B2 Be1 C2 [Pmmn], neutral interstitial Li (Li(i)), 40-atom cell, from the pure elements
functional: r2SCAN
formation energy: 0.22 eV

La2TeH4 [R-3m]
functional: mTASK
calculated widest gap near the Fermi level: 3.354 eV
calculated gap between filled and empty levels: 3.354 eV

PtSbSe [Pmn21], (110) surface, 9.6 Å film
functional: SCAN+rVV10
remark: doubtful: it includes the strain energy of another functional's geometry
surface energy: 0.65 J/m²

Ba1 Ge1 Ni1, (001) thin film, about 8 Å thick (on the ordered crystal's own axes), with Ga for the outermost Ge
functional: WC
work function: 3.47 eV

(1 0 0) ordered In0.5Al0.5As0.5Sb0.5 surface [Pmn21], 19.5 Å film
functional: HSE06
ionization energy: 5.26 eV

Hf2 S4 Se2 Zr1 [P3m1], As dopant on a Se site (As(Se)) (next to 3 Hf), 1 in 8
functional: HSE06+D3(BJ)
remark: doubtful: the k-mesh, or the interpolation on it, may be too coarse
calculated widest gap near the Fermi level: 0.310 eV

Rh2 Ru1 Sc4 Sn1 [R-3m], neutral antisite Sc on the Ru sublattice (Sc(Ru)), 32-atom cell, from the pure elements
functional: r2SCAN
formation energy: 2.34 eV

zircon (ZrSiO4), C dopant on a Si site (C(Si)), 1 in 6
functional: HSE06
remark: doubtful: it includes the strain energy of another functional's geometry
substitution energy: 6.06 eV

Ca2ZnO3 [Cmc21], (100) surface, 11.2 Å film
functional: r2SCAN
surface energy: 0.89 J/m²

(1 0 0) Ca2 Pd3 Sb2 surface [C2/m], 5.0 Å film
functional: optB88-vdW
remark: doubtful
density of states within about 0.2 eV of the Fermi level: 0.677 states/eV per atom

(1 0 0) ThCr2Si2-type TbFe2Ge2 surface [I4/mmm], 5.9 Å film
functional: PBEsol
mean distance to the nearest neighbour: 2.405 Å
distance between the film's outermost nuclei: 4.401 Å
shortest distance between two atoms: 2.220 Å

Ag2 Au2 Bi1 Sn1 [I4mm], neutral antisite Sn on the Bi sublattice (Sn(Bi)), 30-atom cell, from the pure elements
functional: PBEsol
formation energy: -0.30 eV

Ni2P2O7 [C2/m], neutral O vacancy (site 2 of 3), 33-atom cell, from the pure elements
functional: r2SCAN
remark: not the ground state
formation energy: 4.67 eV

B1 Rb1 S3 [P21/c]
functional: r2SCAN
volume: 23.9 Å³ per atom
observed: volume 23.33 Å³/atom (diffraction)

ordered Mg0.5Hg0.5S [P1], Ag dopant on a Mg site (Ag(Mg)) (site 1 of 2), 1 in 8
functional: PBEsol
substitution energy: 3.54 eV

CsVSSe2 [P-1], (010) surface, 13.1 Å film
functional: r2SCAN+rVV10
electron affinity: 2.87 eV